First-principles data

When Ta2NbWRu2 intermetallic [Cmmm] is calculated with HSE, the volume is 15.9 A^3/atom.
When Pd4GeSi [P4mm] is calculated with r²SCAN+rVV10, the volume is 14.9 A^3/atom.
We ran GGA-PBEsol on CuAu-type copper indium selenide (-3% isotropic strain within the (001) plane) and found that its volume is 23.6 A^3/atom. Experiment gives unstrained CuInSe2 (I-42d) a volume of 24.29 Å³/atom (diffraction).
We ran r²SCAN on the barium lanthanum indium nitride BaLa2InN [P4/mmm] and found that its volume is 29.4 A^3/atom.
When the hafnium titanium oxide Hf2Ti2O [P4/mmm] is calculated with rev-vdW-DF2, the volume is 16.0 A^3/atom.
When ordered BaS0.2Se0.8 [Immm] (+1.6% strain applied along the [010] axis) is calculated with PET-OMat-S (machine-learned potential), the volume is 37.0 A^3/atom.
When LaYCo2 intermetallic [Amm2] is calculated with GGA-PBEsol, the volume is 20.6 A^3/atom.
When Sc4AuCu3 intermetallic [P4/mmm] is calculated with HSEsol, the volume is 17.4 A^3/atom.
We ran r²SCAN+D3(BJ) on the cadmium strontium tungsten oxide Cd2SrWO6 [C2/m] and found that its volume is 13.7 A^3/atom.
We ran vdW-DF3-opt2 on CuMg3Zn2 intermetallic [Amm2] and found that its volume is 17.5 A^3/atom.
When ordered In0.25Ga0.75P0.25Sb0.75 [P3m1] (-3% strain applied along the [1-100] axis) is calculated with r²SCAN, the volume is 27.7 A^3/atom.
When the sodium thallium indium iodide Na2TlInI4 [P2/m] is calculated with r²SCAN+rVV10, the volume is 37.1 A^3/atom.
We ran r²SCAN on the rubidium indium selenide RbInSe [Cmcm] (+2% strain applied along the [010] axis) and found that its volume is 34.3 A^3/atom.
When ordered Sr0.5Ca0.5AuAs [Imm2] is calculated with SevenNet-l3i5 (machine-learned potential), the volume is 24.4 A^3/atom.
When BeCdSi2P4 [I-4] is calculated with r²SCAN, the volume is 18.9 A^3/atom.
When CoPdNi4 intermetallic [P2/m] is calculated with GGA-PBEsol, the volume is 11.2 A^3/atom.